DFT results

ordered Sr₀.₅Ca₀.₅ScAsO [Pm], on the lattice of SrCaSc2P2O2 / r²SCAN / calculated lowest direct bandgap: 0.956 eV
ordered ScNbSn₀.₇₅Ge₀.₂₅ [I4mm] / HSE12s+SOC / density of states within about 0.4 eV of the Fermi energy: 0.671 states/eV per atom
ordered HgS₀.₄Se₀.₆ [R3m], on the lattice of Cd5S2Se3 / r²SCAN / calculated band gap: 0.00 eV
MgPtCuSn [F4̄3m] / GGA-PBEsol / heat of formation: -0.40 eV per atom
Pb₃Zn₂STe₄ [Cm] / HSE / calculated lowest direct bandgap: 1.433 eV / mh* (harmonic average over directions): 0.729 m0
Mn2SnSe4 [Cmmm], on the lattice of Mn2SnS4 / HSE (remark: doubtful) / calculated lowest direct bandgap: 1.008 eV
NiCo₃GeSi₃ [R3] / N12 / heat of formation: -0.73 eV per atom
gold (Au) [R3̄m] / optPBE-vdW / cell volume per atom: 18.3 Å³ per atom [observed: Au (Fm-3m): volume 16.96 Å³/atom (diffraction)]